- TaRuO4 (space group P2_1/c): DFT-LDA (remark: doubtful) cell volume per atom 9.8 Å3/atom
- SiGe (space group R3m), (11-20) in-plane biaxial strain of -3%: GFN1-xTB (tight binding) cell volume per atom 22.3 Å3/atom
- Sc2InAlN4 (space group Pmmm): DFT (PBEsol) maximum first-shell bond length around scandium 2.239 Å
- CdHg3Se4 (space group P-43m), (001) in-plane biaxial strain of -0.5%: PET-MAD-S 1.6 (machine-learned potential) (remark: without LO-TO splitting) highest Γ-point phonon frequency 174 cm-1
- Ge5C3 (space group P-43m): BLYP bulk modulus B 99 GPa
- SiSn (space group F-43m): B3LYP calculated direct band gap 1.915 eV
- MgSiN2 (space group P3m1), at 3 GPa: WC calculated VBM–CBM gap 1.66 eV [experiment: MgSiN2 (wurtzite-type superstructure, orthorhombic, Pna21) at ambient pressure: band gap = 5.6 eV (powder, X-ray absorption and emission spectroscopy)]
- InGaP2 (space group P3m1), +4.5% biaxial strain in the (0001) plane, other dimensions held: PET-OMat-S+D3(BJ) (machine-learned potential) E_strain 44.32 meV atom⁻¹, average in-plane stress (σxx + σyy)/2 (tensile > 0) 6.223 GPa
- Ga3Al3NP5 (space group Cm), +2% uniaxial strain along [010]: GFN1-xTB (tight binding) E_strain 2.492 meV atom⁻¹, uniaxial stress σ (positive in tension) 1.939 GPa
- PbSe, atomically thin sheet: revPBE conduction-band effective mass 0.12 m_e
- ZrTi3O8 (space group Immm), (001) in-plane biaxial strain of +1%: DFT (r2SCAN) maximum first-shell bond length around zirconium 2.100 Å, out-of-plane strain ε⊥ for the (001) orientation -0.337 %
- cubic HfO2 (space group Fm-3m), at 8 GPa: GW (G0W0@PBE) calculated direct band gap 5.373 eV [experiment: HfO2 (monoclinic, P21/c) at ambient pressure: smallest direct gap = 5.61 eV (powder, 300 K, diffuse reflectance)]
- Au2NiAg (space group F-43m): DFT (r2SCAN) (remark: doubtful) near-Fermi-level density of states (DOS, window half-width ≈ 0.2 eV) 0.475 states/eV per atom
- WSn2S6, atomically thin sheet: MACE-MPA-0 (machine-learned potential) ΔEf -0.23 eV atom⁻¹
- Bi3GaTe6, atomically thin sheet: DFT (PBEsol) calculated direct band gap 0.715 eV
- LiBGeO4 (space group I-4), (001) in-plane biaxial strain of -2.4%: DFT (PBEsol) E_strain 4.722 meV atom⁻¹, average in-plane stress (σxx + σyy)/2 (tensile > 0) -3.153 GPa
- Pt2NiAg2Cu7 (space group Pmmm): EAM (force field) Hill shear modulus 33.21 GPa, aggregate Young's modulus Y (VRH) 90.32 GPa, polycrystalline Poisson's ratio ν (Hill average) 0.360, polycrystalline P-wave velocity 3.575 km/s, transverse elastic wave velocity in the polycrystal 1.673 km/s, elastic-constant Debye temperature TD 238.9 K
- fcc Ni: DFT (PBEsol) near-Fermi-level density of states (DOS, window half-width ≈ 0.2 eV) 1.618 states/eV per atom, average Fermi velocity 2.919 10⁵ m/s, spin polarization near EF -78.67 %, largest on-site spin moment 0.688 μ_B [experiment: ordered moment = 0.6 μB (for Ni, reduced to saturation at 0 K)]
- HfSn3O8 (space group C2/m): DFT (PBEsol) calculated VBM–CBM gap 1.89 eV
- CuAu (space group P4/mmm), on the lattice of CuIn: DFT (PBE) near-Fermi-level density of states (DOS, window half-width ≈ 0.2 eV) 0.343 states/eV per atom
- WZ InAs, (0001) in-plane biaxial strain of -3%: GFN1-xTB (tight binding) E_strain 13.58 meV atom⁻¹, average in-plane stress (σxx + σyy)/2 (tensile > 0) -2.611 GPa
- BiO2 (space group P4_2/mnm), initial structure: rutile: DFT (r2SCAN) near-Fermi-level density of states (DOS, window half-width ≈ 0.4 eV) 0.345 states/eV per atom, E − E_fluorite -88.67 meV atom⁻¹
- NaLiNb2O6 (space group R3), (0001) in-plane biaxial strain of +0.5%: MACE-MPA-0 (machine-learned potential) cell volume per atom 12.1 Å3/atom
- Ga2SeS (space group P-6m2): PBE+D4 ΔEf -0.62 eV atom⁻¹